Compound  Symmetry  System  measured  Method  Result
tetragonal Sc2Ba3O6  I4/mmm  -  -  G₀W₀@r²SCAN  calculated band gap by G0W0 3.83 eV
tetragonal ordered Hf0.2Zr0.8C  I4/mmm  fluorine interstitial defect  -  r²SCAN  change of the cell's net moment with one F atom added 0.00 μB
orthorhombic Tm2CaS4  Pnma  -  -  r²SCAN  bulk modulus 71 GPa
(2 1 1)-oriented tetragonal TiHf2Si2 surface  P4/mbm  -  -  GGA-PBEsol  surface energy 2.2 J/m2
Cs3Hg4  C2/m  -  -  r²SCAN+rVV10  magnetic moment 0.0 μB/atom
(11-20)-oriented rhombohedral Ta11AlN12 surface  R32  -  -  r²SCAN  surface energy 2.4 J/m2
(3 2 1)-oriented cubic IrFe7 surface  Im-3m  -  -  r²SCAN  surface energy 2.7 J/m2
Nb15IrC8  Cm  -  -  r²SCAN  shear modulus 117 GPa; Young's modulus 300 GPa
orthorhombic nickel sulfate  Cmcm  -  -  r²SCAN+U+rVV10  shear modulus 62 GPa; Young's modulus 153 GPa
triclinic ordered Ba1.5Sr0.5CaWO6  P1  -  -  r²SCAN  magnetic moment 0.0 μB/atom
orthorhombic Cd2MgS3  Cmc21  gap: HSE06, wavelength: 450, thickness: 500  -  r²SCAN with independent particles and HSE06's gap, at 450 nm  refractive index at 450 nm, if that lies below the direct gap 2.39; birefringence at 450 nm, if that lies below the direct gap 0.013
rhombohedral Zn4KSb3O12  R3  -  -  r²SCAN  calculated least direct gap 2.64 eV
(1 0 0)-oriented monoclinic Sn2Cu2Ca surface  C2/m  -  -  r²SCAN  work function 2.5 eV
double perovskite Ba2NaIO6  -  -  -  HSE  calculated band gap 4.5 eV
monoclinic V3InO9  C2/c  -  -  HSE  formation energy -2.3 eV/atom
NaHg2O2I  P6222  -  -  HSE  calculated band gap 2.6 eV
orthorhombic In9Ag4Sr11  Cmmm  -  -  r²SCAN  density 5.42 g/cm³; energy above competing phases 33 meV/atom; cohesive energy 2.66 eV/atom; states at Fermi level 0.38 per eV per atom
SrNi2Ga2  I4/mmm  -  -  r²SCAN  density 6.31 g/cm³; energy above competing phases 48 meV/atom; cohesive energy 3.74 eV/atom; states at Fermi level 0.68 per eV per atom
Li4MgHg  P21/m  (011) surface  -  r²SCAN  work function 2.9 eV
LiIr  Pmmn  -  -  r²SCAN  density 12.31 g/cm³; energy above competing phases 39 meV/atom; cohesive energy 4.58 eV/atom; states at Fermi level 0.56 per eV per atom
(0 1 0)-oriented orthorhombic SnZr2Y surface  Cmcm  -  -  r²SCAN  surface energy 0.8 J/m2
AgCd2GaSe4  I-42m  -  AgCd2GaSe4 (phase not stated): band gap 1.7 eV (293 K, approximate value)  an optimally tuned hybrid with spin-orbit coupling  calculated band gap 1.8 eV
rhombohedral Cu3Ni7  R-3m  -  -  GGA-PBEsol  volume 11 Å³/atom
cubic BiPdLa  F-43m  -  band gap 0.05 eV (polycrystal, thermal activation of resistivity above room temperature)  HSE  calculated band gap 0.5 eV
Hf2NbSi2  P4/mbm  -  -  r²SCAN  calculated band gap 0.0 eV
(1 0 0)-oriented monoclinic Rh2Th5 surface  C2/c  -  -  r²SCAN  surface energy 1.3 J/m2
tetragonal ordered Cu2Mg0.125Cd0.875SnS4  I-42m  -  -  r²SCANh  magnetic moment 0.0 μB/atom
tetragonal CoFe8  I4/mmm  -  -  r²SCAN+rVV10  largest atomic moment 2.85 μB; magnetisation 2.58 T; size of the spin polarisation at Fermi level 65 %; lead of parallel spins over the best other order 216 meV per magnetic atom
Pd5Al2Si  Pbam  interstitial O  -  LDA  binding energy of one added O atom 1.48 eV; volume that one added O atom takes up 9.9 Å³; change of the cell's net moment with one O atom added 0.00 μB
triclinic Co7AgSr16Te8O48  P-1  -  -  r²SCAN+U  shear modulus 53 GPa; Young's modulus 140 GPa
monoclinic Ga3Te2S2  C2/m  -  -  r²SCAN+rVV10  volume 22 Å³/atom
(3 0 1)-oriented tetragonal VTi4Si3 surface  I4/mcm  -  -  r²SCAN  surface energy 2.4 J/m2